DFT results

When monoclinic antimony phosphate (SbPO4) (P21/m, No. 11) is calculated with r2SCAN+rVV10, the volumetric mass density is 4.46 g cm⁻³, the decomposition energy (negative if stable) is -73 meV/atom and the E_coh is 5.02 eV atom⁻¹. Experiment gives it a density of 4.45 g/cm³ (X-ray density).
We ran r²SCAN on orthorhombic SrGaAsTe (Cmc21, No. 36) and found that its dh is 9.7 pC/N, its lowest eigenvalue of the piezoelectric strain tensor d_3jk (field along polar axis 3) is -3.4 pC/N, its maximum shear piezoelectric coefficient is 14.8 pC/N and its maximum thickness-shear mode (TSM) coupling k² is 3.5 %.
When monoclinic Ta2V4O9 (C2/c, No. 15) is calculated with r2SCAN+U with independent particles and r2SCAN+U's gap, the difference in optical absorption threshold between polarizations is 0.08 eV, the electronic contribution to the relative permittivity at the independent-particle level is 7.69, the α at λ = 589 nm is 30.43 per μm and the theoretical maximum solar cell efficiency for a film 50 nm thick is 19.1 %.
When BiInSi2Te6 (R3) is calculated with HSE06, the computed direct band gap is 1.52 eV.
We ran HSE06 on MgZnS2 (R3m) and found that its volume per atom is 21.4 A^3/atom.
We ran r²SCAN on tetragonal Ti4NbC3N2 (I4/mmm, No. 139) and found that its volumetric mass density is 5.71 g cm⁻³, its decomposition energy (negative if stable) is 23 meV/atom, its E_coh is 7.06 eV atom⁻¹ and its total density of states (TDOS) at EF is 0.35 per eV per atom.
We ran r²SCAN on monoclinic LaY2Ta3O12 (C2/c, No. 15) and found that its ΔHf is -3.53 eV atom⁻¹.
When monoclinic CsNaFe2Si2O8 (P21, No. 4) is calculated with r2SCAN+U+rVV10, the volume per atom is 14.5 A^3/atom.
When tetragonal CrGeRuO6 (P42nm, No. 102) is calculated with r2SCAN+U, the volume per atom is 10.0 A^3/atom.
We ran r²SCAN on trigonal Hg2Re3O12 (P-3, No. 147) and found that its ΔHf is -1.43 eV atom⁻¹.
When M'-YTaO4 (P2/c) is calculated with r²SCAN, the maximum zone-center phonon frequency without the nonanalytic correction is 815 cm^-1, the phonon frequency ω of the strongest Raman-active mode with 700 < ω < 1400 cm⁻¹ is 815 cm^-1, the differential Raman cross-section per unit volume of the most intense peak between 700 and 1400 cm⁻¹ is 202.0 10⁻⁹ per cm and steradian, the peak area of the strongest Raman mode in the 700–1400 cm⁻¹ region normalized to the area of the entire spectrum is 28 % and the differential Raman cross-section per unit volume summed over all non-LO lines between 700 and 1400 cm⁻¹ is 202.0 10⁻⁹ per cm and steradian. As measured, it has a highest zone-centre phonon of 818 cm⁻¹ (M' (modified monoclinic), powder, Raman-active modes only, Raman spectroscopy).
We ran r2SCAN's bands fitted to HSE06's (with spin-orbit coupling) on tetragonal CuGaSnTe4 (I-4, No. 82) (temperature: 600, bands: hse06, carriers: electrons, doping: 19) and found that its HSE06+SOC band gap of the bands used is 0.83 eV.
When tetragonal beryllium telluride (BeTe) (P42/mnm, No. 136) is calculated with Boltzmann equation in r2SCAN, the ratio of coherence conductivity κc to total lattice thermal conductivity κL at 300 K (BTE with the r2SCAN functional) is 0.32 %, the κL anisotropy (max/min) at 300 K from the r²SCAN phonon BTE is 1.75, the lattice contribution to the thermal conductivity along the least conducting axis at 300 K, calculated by solving the BTE with the r²SCAN functional is 21.20 W/(m·K), the r2SCAN Boltzmann-equation mean phonon linewidth relative to frequency at 300 K is 0.52 % and the Tr(κL)/3 (r2SCAN, T = 300 K) is 26.5 W/(m·K).
When monoclinic LuCu6Ta7O22 (C2, No. 5) is calculated with r2SCAN+U, the bulk modulus B is 211 GPa.
We ran r²SCAN on tetragonal titanium monosulfide (TiS) (I41md, No. 109) and found that its shear modulus μ is 109 GPa and its Young's modulus E is 264 GPa.
When orthorhombic ordered Ga1.5Al0.5O3 (Pna21, No. 33) is calculated with HSE06, the computed direct band gap is 4.74 eV and the computed Eg^SOC is 4.74 eV. Experimentally, Ga1.5Al0.5O3 (alloy, monoclinic beta, C2/m) has a band gap of 5.15 eV (film, XPS energy loss onset).